Calculated properties

When Sn substituting for Mg (next to 4 Mg and 12 Zn) in Mg3TiZn8 [P3m1] (1 in 9) is calculated with DFT-r2SCAN, the lattice constant a is 5.109 Å, the lattice constant c is 8.381 Å, the mean distance from the doped site to its 16 nearest neighbours is 3.087 Å and the change in volume per atom is 1.076 %. We ran DFT-r2SCAN on SiSn [I-4m2] and found that its lattice constant a is 4.233 Å and its lattice constant c is 30.22 Å. We ran DFT-PBEsol on Pt7Ag2 [P-31m] and found that its lattice constant a is 4.792 Å and its lattice constant c is 6.914 Å. When I replacing Se (I_Se) in tetragonal CdZn4S4Se [I-4m2, #119] (1 in 5) is calculated with DFT-r2SCAN, the lattice constant a is 3.927 Å, the lattice constant c is 28.16 Å, the mean distance from the doped site to its 4 nearest neighbours is 2.768 Å and the change in volume per atom is 2.125 %. We ran DFT-HSE06 on ilmenite-type CaSnO3 and found that its lattice constant a is 5.492 Å, its lattice constant c is 15.33 Å, its density is 5.145 g/cm³, its mean distance to the nearest neighbour is 2.098 Å and its shortest distance between two atoms is 2.050 Å. Experiment gives it a = 5.487, c = 15.287 Å (diffraction). Experiment gives CaSnO3 (perovskite type, Pnma) a density of 5.572 g/cm³ (X-ray cell volume). When Ce replacing Ba (Ce_Ba) in orthorhombic barium titanium oxide BaTiO3 [Amm2, #38] (1 in 6) is calculated with DFT-PBEsol, the lattice constant a is 3.954 Å, the lattice constant b is 5.593 Å, the lattice constant c is 5.597 Å, the mean distance from the doped site to its 12 nearest neighbours is 2.720 Å and the change in volume per atom is -2.412 %. We ran DFT-r2SCAN on As replacing Te (As_Te) (site 4 of 8) in monoclinic ordered Mg0.375Cd0.625Te [Pm, #6] (1 in 16) and found that its lattice constant a is 7.907 Å, its lattice constant b is 4.599 Å, its lattice constant c is 15.28 Å, its mean distance from the doped site to its 4 nearest neighbours is 2.591 Å and its change in volume per atom is -1.498 %. We ran DFT-r2SCAN on rhombohedral lanthanum titanium oxide LaTiO3 [R-3c, #167] and found that its lattice constant a is 5.606 Å and its lattice constant c is 13.49 Å. We ran DFT-r2SCAN on Ga replacing Hg (Ga_Hg) (site 2 of 2) in monoclinic ordered Cd0.2Hg0.8Te [Cm, #8] (1 in 12) and found that its lattice constant a is 8.013 Å, its lattice constant b is 23.11 Å, its lattice constant c is 4.669 Å, its mean distance from the doped site to its 4 nearest neighbours is 2.696 Å and its change in volume per atom is -0.303 %. When SrPd2Al [R-3m] is calculated with DFT-r2SCAN, the lattice constant a is 4.347 Å and the lattice constant c is 16.22 Å. When C substituting for N (next to 6 Ta) in Ta3MoN2 [P3m1] (1 in 8) is calculated with DFT-r2SCAN, the lattice constant a is 3.083 Å, the lattice constant c is 9.586 Å, the mean distance from the doped site to its 6 nearest neighbours is 2.162 Å and the change in volume per atom is 0.499 %. We ran DFT-r2SCAN on Hf replacing Zr (Hf_Zr) in cubic barium scandium zirconium oxide Ba2ScZrO6 [Fm-3m, #225] (1 in 4) and found that its lattice constant a is 8.383 Å, its mean distance from the doped site to its 6 nearest neighbours is 2.081 Å and its change in volume per atom is -0.237 %.